First-principles data

antifluorite Li₂Se in Fm-3m, No. 225, pressure: 3 GPa / HSE06@PBE / calculated min. direct gap 4.803 eV
In2GaP3 in I-4m2 / PBEsol / calculated min. direct gap 0.764 eV
AlBP₂ in P-4m2, No. 115 / HSE06@PBE / calculated min. direct gap 1.454 eV
antifluorite K₂S, pressure: 2 GPa / HSE06@PBE / calculated min. direct gap 3.939 eV
SiC in P3m1, -2% uniaxial strain along [1-100] / GFN1-xTB (tight binding) / calculated min. direct gap 2.067 eV; vs experiment: unstrained SiC (3C, F-43m): smallest direct gap = 6.0 eV (298 K)
indium scandium nitride InSc₂N₃ in P3m1, No. 156 / r2SCAN / calculated min. direct gap 2.101 eV
rorisite (CaFCl) in P4/nmm, +1.5% biaxial strain in the (001) plane / PBEsol / calculated min. direct gap 5.534 eV
zinc-blende GaP in F-43m / GW (G0W0@PBEsol) / calculated min. direct gap 2.720 eV; vs experiment: smallest direct gap = 2.78 eV (zincblende, 300 K, at zone centre)
3R-CuAlO₂, -3% (0001) biaxial strain / B3LYP / calculated min. direct gap 4.364 eV
indium aluminum nitride InAlN₂ in P3m1, No. 156 / r2SCAN / calculated min. direct gap 1.366 eV; vs experiment: Al0.5In0.5N (alloy, wurtzite, P63mc): optical gap = 2.56 eV (film, sputtered on sapphire, degenerate n-type 10^20-10^21 cm-3, Burstein-Moss shifted)
zinc mercury selenide ZnHgSe₂ in P3m1, No. 156 / HSE06+D3(BJ) / calculated min. direct gap 0.778 eV
magnesium beryllium nitride MgBe₂N₂ in P-3m1, No. 164, -0.5% strain applied along the [0001] axis / GW (G0W0@PBE) / calculated min. direct gap 6.830 eV
magnesium tin oxide MgSnO₃ in R-3, No. 148, using the MgTiO₃ cell parameters / HSEsol / calculated min. direct gap 5.333 eV
copper oxide Cu₂O in Pn-3m, No. 224, +0.5% strain applied along the [001] axis / r2SCAN / calculated min. direct gap 0.761 eV; vs experiment: unstrained Cu2O (cuprite, Pn-3m): band gap = 2.17 eV
MgZnO2 in P-4m2, -0.8% biaxial strain in the (100) plane / PBE / calculated min. direct gap 1.895 eV; vs experiment: MgZnO2 (alloy, P63mc): band gap = 4.5 eV (film)
CsAu3Te2 in P-3m1, on the lattice of CsAu3Se2 / MS2 / calculated min. direct gap 1.716 eV
wurtzite GeC in P6₃mc, No. 186, +1% (0001) biaxial strain / B3LYP / calculated min. direct gap 4.397 eV
Zn₃STe₂ in I-4m2, No. 119 / PBE0@PBE / calculated min. direct gap 2.730 eV
potassium lanthanum sulfide KLaS₂ in R-3m, No. 166 / HSE06 / calculated min. direct gap 3.666 eV
PbTiO3 in P4mm / GW (G0W0@PBE) / calculated min. direct gap 3.795 eV
beta-cristobalite SiO₂ in I-42d, No. 122 / PBE+D3 / calculated min. direct gap 5.936 eV; vs experiment: SiO2 (P42/mnm): optical gap = 8.75 eV (single crystal, 290 K, optical absorption threshold)
rock-salt CsF in Fm-3m / GW (G0W0@PBEsol) / calculated min. direct gap 8.672 eV
zinc-blende CdTe in F-43m, No. 216, pressure: 4 GPa / r²SCAN+D4 / calculated min. direct gap 1.460 eV; vs experiment: CdTe (cubic, F-43m) at ambient pressure: band gap = 1.44 eV (direct)
CuAu-ordered InGaP₂, under biaxial strain of +2% in the (001) plane, other dimensions fixed / GW (G0W0@PBE) / calculated min. direct gap 1.349 eV; vs experiment: unstrained Ga0.5In0.5P (alloy, F-43m): band gap = 1.9 eV (298 K, direct, random alloy (disordered Ga/In))
RbLaO2 in R-3m, on the lattice of KLaO2 / HSE06@PBE / calculated min. direct gap 4.780 eV
CaC2-type SrC₂, +2% strain applied along the [110] axis / PBE / calculated min. direct gap 2.469 eV
CaCN2 in R-3m / PBE0@PBE / calculated min. direct gap 6.373 eV
rock-salt SnTe, using the PbTe cell parameters / PBEsol (remark: doubtful: the gap is so narrow that the bands may be crossed or inverted) / calculated min. direct gap 0.045 eV; vs experiment: unstrained SnTe (Fm-3m): band gap = 0.2 eV
ceria (CeO₂) / HSE06 / calculated min. direct gap 3.652 eV; vs experiment: smallest direct gap = 3.27 eV (cubic fluorite, powder, UV-vis absorption)
Al₂PSb in P-4m2, No. 115, +1% strain applied along the [100] axis / GW (G0W0@PBE) / calculated min. direct gap 1.177 eV
MgZnSSe in P3m1, No. 156, -1% (0001) biaxial strain / GLLB-SC / calculated min. direct gap 3.179 eV
zinc-blende InAs / HSE06 / calculated min. direct gap 0.220 eV; vs experiment: band gap = 0.42 eV (zinc blende)